{"formula": "Cd8Ru3Nb5O28", "sg": "C2", "xc": "r2SCAN", "net moment [μB per atom]": 0.00}
{"formula": "Cu₂Mn₃Te₄", "sg": "I-42m, #121", "xc": "r2SCAN+rVV10", "largest atomic moment [μB]": 4.26, "magnetisation [T]": 0.00, "lead of parallel spins over the best other order [meV per magnetic atom]": -230}
{"formula": "Fe3(PO4)(OH)6·3H2O", "sg": "C2/m", "xc": "r2SCAN+U+rVV10", "shear modulus [GPa]": 35, "Young's modulus [GPa]": 90}
{"formula": "Ni3InP5", "sg": "Pmn21", "xc": "r2SCAN+rVV10", "volume [Å³ per atom]": 14.7}
{"formula": "AuSb₄P₅", "sg": "P2/m, #10", "xc": "r2SCAN+rVV10", "net moment [μB per atom]": 0.00}
{"formula": "LiBe4N3", "sg": "Cmcm", "xc": "HSE06", "computed least direct gap [eV]": 5.11}
{"formula": "ScF₃", "sg": "P6₃22, #182", "xc": "HSE06", "computed band gap [eV]": 9.08}
{"formula": "CuRuO₃", "sg": "R3c, #161", "xc": "r2SCAN", "density [g/cm³]": 6.91, "energy above competing phases [meV/atom]": 130, "cohesive energy [eV/atom]": 4.64, "states at Fermi level [per eV per atom]": 0.24}
{"formula": "SrCoO₂F", "sg": "P-1, #2", "xc": "r2SCAN+U", "net moment [μB per atom]": 0.00}
{"formula": "CoSn", "sg": "P6₃/mmc, #194", "lab value": "CoSn (P6/mmm): band gap 0 eV (metallic, no gap)", "xc": "r2SCAN", "computed band gap [eV]": 0.00}
{"formula": "Zr₃As₂Se₄", "sg": "Immm, #71", "xc": "r2SCAN+D4", "shear modulus [GPa]": 56, "Young's modulus [GPa]": 140}
{"formula": "In₂Te₃", "sg": "P6₁, #169", "lab value": "In2Te3 (F-43m): formation enthalpy -191.7 kJ/mol", "xc": "r2SCAN+rVV10", "energy of formation [eV per atom]": -0.40}